Computed values

Formula & Symmetry & Functional & Result & expt. \\
\hline
calcium magnesium orthosilicate olivine & - & r2SCAN0 & cell length a 11.054 Å; cell length b 6.334 Å; cell length c 4.788 Å & a = 11.11, b = 6.389, c = 4.828 Å (diffraction, on the paper's own axes) \\
bcc chromium & - & MS2 & cell length a 2.895 Å & a = 2.88 Å (bulk) \\
calcium gallate & Pna2$_1$ & r2SCAN+D3 & cell length a 10.308 Å; cell length b 7.673 Å; cell length c 9.093 Å & a = 10.189, b = 7.725, c = 9.032 Å (diffraction, on the paper's own axes) \\
hexagonal ReB2 & P63/mmc & r2SCAN0 & cell length a 2.884 Å; cell length c 7.426 Å & a = 2.899, c = 7.493 Å (synchrotron powder XRD) \\
ZrSi2 & Cmcm & r2SCAN+D4 & cell length a 3.678 Å; cell length b 14.806 Å; cell length c 3.659 Å & a = 3.706, b = 14.735, c = 3.672 Å (diffraction, on the paper's own axes) \\
spinel nickel chromite & Fd-3m & vdW-DF2 & cell length a 8.502 Å & a = 8.328 Å (spinel, quenched from 1300 C) \\
Tl4Nb2S11 & P-1 & optB86b-vdW & cell length a 7.763 Å; cell length b 8.840 Å; cell length c 13.243 Å; unit cell angle ∠(b, c) 72.80 deg; lattice parameter β 88.72 deg; γ 85.95 deg & - \\
CsTmZnTe$_3$ & Cmcm & r²SCAN & cell length a 4.378 Å; cell length b 17.109 Å; cell length c 11.591 Å & a = 4.347, b = 16.712, c = 11.516 Å (153 K, diffraction, on the paper's own axes) \\
Ce$_3$Ga$_3$Ge$_2$O$_{10}$S$_3$ & P-62c & BLYP & cell length a 10.366 Å; cell length c 7.555 Å & - \\
α-Zr & P63/mmc & rev-vdW-DF2 & cell length a 3.206 Å; cell length c 5.140 Å & a = 3.23, c = 5.15 Å (α, hcp, phase stable below 840 C) \\
chalcopyrite AGSe & - & r2SCAN-L & cell length a 6.062 Å; cell length c 10.968 Å & a = 5.98 Å (chalcopyrite, 300 K) \\
Ni$_2$MnGa & Fm-3m & RPBE & cell length a 5.867 Å & a = 5.805 Å (L2_1, single crystal, X-ray diffraction) \\
monoclinic tungsten dioxide & P2$_1$/c & optB88-vdW & cell length a 5.602 Å; cell length b 4.932 Å; cell length c 5.701 Å; lattice parameter β 120.58 deg & a = 5.557, b = 4.899 Å (single crystal, 104 K, synchrotron single-crystal X-ray diffraction, on the paper's own axes) \\
KAl$_3$(SO$_4$)$_2$(OH)$_6$ & R-3m & r2SCANh & cell length a 6.976 Å; cell length c 17.230 Å & a = 6.982, c = 17.32 Å (alunite) \\
LBO (LiB3O5) & Pna21 & GGA-PBEsol & cell length a 8.381 Å; cell length b 7.348 Å; cell length c 5.224 Å & a = 8.452, b = 7.387, c = 5.202 Å (148 K, diffraction, on the paper's own axes) \\
lanthanum copper oxytelluride & P4/nmm & BLYP & cell length a 4.257 Å; cell length c 9.770 Å & a = 4.181, c = 9.344 Å \\
antifluorite diberyllium boride & - & HSE06+D3 & cell length a 4.499 Å & a = 4.661 Å (fluorite type) \\
KIn(TeO$_3$)$_2$ & Pnma & GGA-PBE & cell length a 13.578 Å; cell length b 5.905 Å; cell length c 8.692 Å & a = 13.304, b = 5.834, c = 8.251 Å (298 K, diffraction, on the paper's own axes) \\
yttrium gallium garnet & Ia-3d & r²SCAN & cell length a 12.297 Å & a = 12.273 Å \\
spinel mercury indium sulfide & - & optB86b-vdW & cell length a 10.963 Å & a = 10.812 Å (spinel) \\
BeBr2 & Ibam & revPBE+D3 & cell length a 5.406 Å; cell length b 10.362 Å; cell length c 5.470 Å & a = 5.569, b = 10.405, c = 5.543 Å (diffraction, on the paper's own axes) \\
silver indium telluride & I-42d & revPBE & cell length a 6.647 Å; cell length c 13.119 Å & a = 6.42, c = 12.59 Å (chalcopyrite, 298 K) \\
BaZnF4 & Cmc21 & r2SCAN+D4 & cell length a 4.210 Å; cell length b 14.434 Å; cell length c 5.800 Å & a = 4.191, b = 14.513, c = 5.836 Å (10 K, diffraction, on the paper's own axes) \\
cesium manganese bromide & P6$_3$/mmc & LAK & cell length a 7.666 Å; cell length c 6.563 Å & a = 7.618, c = 6.519 Å (powder X-ray diffraction) \\